Compound & Symmetry & System & Functional & Remark & Result & measured \\
\hline
Rb3BrI2 & P4/mmm & (110) surface, 6.0 Å film & vdW-DF-C09 & - & ionisation energy 4.83 eV & - \\
SiO2 & - & (0001) film, about 13 Å thick, with Se for the outermost O & r²SCAN+rVV10 & - & ionisation energy 6.78 eV & - \\
ZnCdSSe(112̄0) surface & P3m1 & film 8.2 angstroms in thickness & DFT-PBE & - & ionisation energy 5.88 eV & - \\
Pd4SeS7 & R3 & - & DFT-PBE & doubtful: the cell and its end members may not have kept one structure & ΔH_mix relative to PdSe₂ (Pa3̄) and PdS₂ (Pa3̄) 7.927 meV atom⁻¹ & - \\
CoAg & P-6m2 & (11-20) surface, 4.1 Å film & RPBE & doubtful: it includes the strain energy of another functional's geometry & surface energy 1.13 J m⁻² & - \\
SnSiGe2 & P3m1 & - & DFT-PBEsol & - & average volume per atom 24.8 Å³/atom & - \\
PbTiO3 & R3m & - & DFT-PBE & - & ε(0) 152.2 & PbTiO3 (P4mm): static permittivity 200 (ceramic, approximate) \\
Hf2Ge3SiN8 & Pm & - & DFT-PBE & doubtful & mh* (harmonic average over directions) 1.611 m₀ & - \\
ReMoS₄ & Pmma & - & PBE+D3(BJ) & - & lattice parameter a 12.05 Å; lattice parameter b 3.108 Å; cell length c 5.440 Å; mass density 6.692 g/cm^3; mean nearest-neighbour distance 2.386 Å; mean interlayer d-spacing 6.024 Å & - \\
bcc Ba & - & neutral interstitial C atom (Cᵢ), vs. pure elements, 32 atoms/cell & PET-OMAD-S (machine-learned potential) & - & energy of formation 1.85 eV & - \\
VTaAl₂O₈ & Cm & neutral Al vacancy (Vac_{Al}) (site 1 of 2), 36-atom supercell & DFT-PBEsol & doubtful & total magnetization of the cell 1 μB & - \\
BiScSb₂Se₃Te₃ & - & nanosheet & DFT-PBE & - & lattice parameter a 4.154 Å; lattice parameter b 7.273 Å; thickness between the outermost atoms 7.245 Å & - \\
cubic diamond (C) & - & (111) slab, H-passivated thin film, t = 8.2 Å & DFT-HSE06 & - & electron affinity (EA) 0.79 eV & - \\
InTe & - & sheet & DFT-r2SCAN & - & electron affinity (EA) 3.87 eV & - \\
TiRuNiAl & P4mm & (110) surface, 6.5 Å film & DFT (LDA) & doubtful: it includes the strain energy of another functional's geometry & surface energy 2.41 J m⁻² & - \\
MnMg₆LiO₈ & P4/mmm & neutral O vacancy (VO) (next to 4 Mg and 2 Mn), vs. pure elements, 32 atoms/cell & revPBE & doubtful: it includes the strain energy of another functional's geometry & energy of formation 4.50 eV & - \\
CSi₅ & P6̄m2 & B substitutional on Si (BSi) (site 1 of 5), 3.33% B-doped & DFT-PBEsol & - & DOS near EF (about ±0.4 eV) 0.141 states/eV per atom & - \\
LaIr2As2 & P4/nmm & (100) surface, 6.5 Å film & PW91 & doubtful & DOS near EF (about ±0.2 eV) 0.576 states/eV per atom & - \\
WTi₂N₃ & C2/m & - & TPSS & - & DOS near EF (about ±0.4 eV) 0.460 states/eV per atom & - \\
β-Sn₃N₄(0001) surface & - & film 5.2 angstroms in thickness & DFT-PBEsol & doubtful: the gap is so narrow that the bands may be crossed or inverted & theoretical minimum direct energy gap 0.212 eV & bulk Sn3N4 (Fd-3m): band gap 1.6 eV (powder, soft X-ray absorption and emission spectroscopy) \\
In₅P₂AsSb₂(010) surface & Cm & film 4.4 angstroms in thickness & PET-OMat-S (machine-learned potential) & - & surface energy 0.34 J m⁻² & - \\
Ti₂PbBaO₆ & Imm2 & neutral Ti vacancy (VTi), vs. pure elements, 30 atoms/cell & r²SCAN+rVV10 & - & energy of formation 13.68 eV & - \\
CrOBr & - & nanosheet & DFT-HSE06 & - & ionisation energy 6.95 eV & - \\
TiZrPb₂O₆ & I4mm & - & DFT-PBEsol & - & theoretical VBM–CBM gap 2.25 eV & - \\
SiGe(010) surface & Pmm2 & H-passivated thin film, t = 21.8 Å & SevenNet-l3i5 (machine-learned potential) & - & surface formation energy with respect to the bulk and H₂ molecules 0.295 J m⁻² & - \\
layered hexagonal AlN(101̄0) surface & - & film 8.6 angstroms in thickness & DFT-PBE & - & ionisation energy 4.77 eV & AlN (P63mc): ionisation energy 9.5 eV (air-exposed epitaxial film, unchanged after sputter and anneal, synchrotron ARUPS) \\
Co₁₂MoNbTa₂ & Imm2 & - & MACE-MPA-0 (machine-learned potential) & - & GH 100.2 GPa; polycrystalline Young's modulus (Hill) 262.9 GPa; maximum zone-centre vibrational frequency of the computational cell 268.2 cm-1; ΔH_mix relative to TaNbCo₆ (P6̄m2) and TaMoCo₆ (P6̄m2) -2.442 meV atom⁻¹; polycrystalline Poisson's ratio ν (Hill average) 0.312; speed of sound (longitudinal, polycrystalline) 5.817 km/s & - \\
ZnCd₃S₂Se₂ & Pm & - & DFT-PBE & - & lattice parameter a 7.283 Å; lattice parameter b 4.201 Å; cell length c 7.306 Å & - \\
Pb₂Pd & I4/mcm & neutral Pd vacancy (VPd), 24-atom supercell & DFT-PBEsol & - & DOS near EF (about ±0.4 eV) 0.462 states/eV per atom & - \\
D022 Al₃Ta & I4/mmm & Ti substitutional on Ta (TiTa), 1 of 9 replaced & DFT-PBEsol & - & substitution energy -0.43 eV & - \\
TlMg₂Ba & Fm3̄m & - & DFT-PBEsol & - & mean Fermi speed 7.567 10⁵ m/s; GH 12.87 GPa; polycrystalline Young's modulus (Hill) 33.32 GPa; elastic stiffness constant C11 43.80 GPa; elastic stiffness constant C12 18.61 GPa; elastic stiffness constant C44 13.06 GPa & - \\
ScInAl2N4 & I-4 & Pb substituting for In, 1 in 4 & DFT-PBE & - & substitution energy 2.21 eV & - \\